DFT results

When Li₄ZrO₄ (lithium orthozirconate) (#63) is calculated with G₀W₀@r2SCAN, the calculated direct–fundamental quasiparticle gap difference (G₀W₀, electron–hole interaction neglected) is 0.24 eV.
When In₂SnSe₄ (#9) is calculated with r2SCAN+rVV10, the magnetic moment per atom is 0.0 μB/atom.
We ran r2SCAN+rVV10 on a (110) slab of Y₃AlN (#221) and found that its surface formation energy is 1.6 J/m2.
When MgB7 (Imma) is measured, the band gap is 1.9 eV (single crystal, UV-vis spectroscopy). We ran an optimally tuned hybrid on MgB7 (Imma) and found that its calculated E_gap is 2.2 eV.
When Dy₂Ir₂Sn (#15) is calculated with r2SCAN meta-GGA, the formation energy from the elements is -0.9 eV/atom.
When Ti₃Nb₂Ge₃ (#193) is calculated with r2SCAN+rVV10, with faces that a learned potential relaxed and DFT didn't, the energy of formation of a 5 nm nanocrystal based on surface slabs optimised with an ML potential instead of DFT is -0.370 eV/atom.
We ran RPBE on a (100) slab of NaNi₄Zn₈ (#139) (remark: relaxed again to a volume 8% larger than its try's) and found that its RPBE-calculated hydrogen adsorption energy ΔE_H* is -0.33 eV, its adsorption energy of CO calculated with the RPBE functional is -1.193 eV and its relative adsorption energy Ead(H) − Ead(CO) at the RPBE level is 0.86 eV.
When a neutral missing zinc atom in BaPd₂Zn₂ (#139) is calculated with r2SCAN meta-GGA, the vacancy-induced change in total magnetic moment is 0.00 μB.
When Cu₈Ge (#139) is calculated with r2SCAN meta-GGA, the modulus of rigidity is 48 GPa and the elastic modulus is 130 GPa.
We ran r2SCAN+D4 on a (111̄) slab of AgHgBr₃ (#11) (remark: may be polar) and found that its surface formation energy is 0.2 J/m2.
When Ge2Te2S (Cmc21) is calculated with HSE06 hybrid DFT, the calculated E_gap is 0.0 eV.
When CuInSnS₄ (#82) is calculated with r2SCAN meta-GGA, the bulk modulus K is 38 GPa.